Calculated properties

Br$_{3}$Li$_{6}$N (C2/m, No. 12)
functional: SevenNet-l3i5+D3(BJ) (machine-learned potential)
cell volume per atom: 18 Å^3/atom
measured: Br3Li6N (Fm-3m): volume 17.59 Å³/atom (diffraction)

CaFeF4 (I4/mcm), -1.2% biaxial strain in the (001) plane
functional: MACE-MPA-0 (machine-learned potential)
elastic strain energy: 1.576 meV per atom
avg. in-plane stress (+ = tension): -1.634 GPa

W2MoS3Se3, sheet
functional: DFT (PBE)
cell parameter a: 3.251 Å
lattice constant b: 16.86 Å
average nearest-neighbor distance ⟨d$_{NN}$⟩: 2.456 Å
thickness excluding van der Waals radii: 3.484 Å

ordered Sn$_{0.5}$Ge$_{0.5}$ (P6$_{3}$mc, No. 186)
functional: DFT (PBEsol)
cell volume per atom: 29 Å^3/atom

GeO$_{4}$Ti (Cmmm, No. 65), -1% (100) biaxial strain
functional: PBE+U
cell volume per atom: 10 Å^3/atom

w-boron nitride (P6$_{3}$mc, No. 186), +0.8% (10$\bar{1}$0) biaxial strain
functional: GW (G0W0 from PBE)
calculated direct gap E$_{g}$,dir: 10.22 eV
measured: BN (hexagonal layered, P63/mmc): smallest direct gap 6.36 eV (film, 300 K, photocurrent excitation spectroscopy)

half-Heusler FeSbV, in the NbFeSb lattice
functional: DFT-LDA
calculated direct gap E$_{g}$,dir: 0.751 eV

h-Al$_{2}$Ti
functional: MACE-MPA-0 (machine-learned potential)
cell volume per atom: 16 Å^3/atom
measured: volume 16.09 Å³/atom (diffraction)

MoNbSe$_{4}$ (P$\bar{6}$m2, No. 187), at a pressure of 2 GPa
functional: PBE+D3(BJ)
volume change: -3.577 %

Al$_{2}$GaInO$_{6}$ (P$\bar{6}$m2, No. 187)
functional: BLYP
remark: doubtful
hole effective mass (harmonic mean over directions): 1.803 m_e

S$_{2}$WZr (Pmm2, No. 25), -1% uniaxial deformation along [010]
functional: GFN1-xTB (tight binding)
remark: doubtful: it relaxed to a cell whose proportions differ from the given one's by over 8%
cell volume per atom: 18 Å^3/atom

Al$_{2}$InN$_{6}$Sc$_{3}$ (P4mm, No. 99), +0.8% (001) biaxial strain
functional: DFT (PBE)
cell parameter a: 3.179 Å
c lattice constant: 13.09 Å
crystal density: 4.868 g/cm³
average nearest-neighbor distance ⟨d$_{NN}$⟩: 2.083 Å
shortest N–X distance (X in the first shell): 2.032 Å
first-shell N bond distance (max.): 2.451 Å

AgAl$_{2}$CuS$_{4}$ (I$\bar{4}$, No. 82)
functional: HSE03
calculated energy gap: 2.7 eV

Na$_{2}$Nb$_{3}$S$_{6}$ (R32, No. 155), +2% uniaxial deformation along [0001]
functional: DFT (PBEsol)
calculated energy gap: 0.0 eV

AlInN$_{4}$Sc$_{2}$ (Pmmm, No. 47), +0.75% (001) biaxial strain
functional: DFT (PBE)
cell parameter a: 3.153 Å
lattice constant b: 4.546 Å
c lattice constant: 6.313 Å
crystal density: 5.280 g/cm³
average nearest-neighbor distance ⟨d$_{NN}$⟩: 2.179 Å
shortest N–X distance (X in the first shell): 2.102 Å

BMoW (P3m1, No. 156)
functional: DFT (PBEsol)
calculated energy gap: 0.0 eV